Computed values

MACE-MPA-0+D3(BJ) (machine-learned potential) run on BaSiSe3 (C2/m) finished: V/N = 29.0 Å^3/atom
r²SCAN run on Nb (Fddd), +0.75% biaxial strain in the (010) plane finished: V/N = 18.5 Å^3/atom [measured: unstrained Nb (Im-3m): volume = 17.98 Å³/atom (diffraction)]